DFT results

compound; space group; method; remark; formation energy [eV/atom]; lab value
Bi1 Na3 Nb2 O9; P-3m1; LAK; doubtful: it includes the strain energy of another functional's geometry; -2.1; -
Cd1 Mg1 Pd4 Pt4; C2/m; PET-OMat-S (machine-learned potential); -; -0.3; -
Al3 Hf3 Si2 Zn1; P-62m; TPSS; doubtful: it includes the strain energy of another functional's geometry; -0.5; -
Ga1 N1; P4_2/mnm; DFT (PBEsol); -; -0.5; Ga1 N1 (P63mc): formation enthalpy = -160 kJ/mol (298 K, thermochemical tables)
Cd1 O8 S2 Sr1; P-3m1; DFT (PBEsol); -; -1.9; -
Br6 Rb1 Sn1 Y1; P312; DFT-LDA; doubtful: it includes the strain energy of another functional's geometry; -1.8; -
Sb3 Sc1 Se6; R3m; PET-OMat-S+D3(BJ) (machine-learned potential); -; -0.6; -
Ge1 O16 Sn3 Zn8; Cm; r²SCAN+D3(BJ); -; -1.6; -
Ti3Mo5; P-4m2; PET-OMAD-S (machine-learned potential); -; -0.1; -
Ag2 Mg1 Se4 Si1; Pmn2_1; HSE06 hybrid DFT; -; -0.6; -
N2 Nb2 O1 S1; P-1; DFT (PBEsol); -; -1.3; -
inverse perovskite La3InO; -; DFT-LDA; -; -1.6; -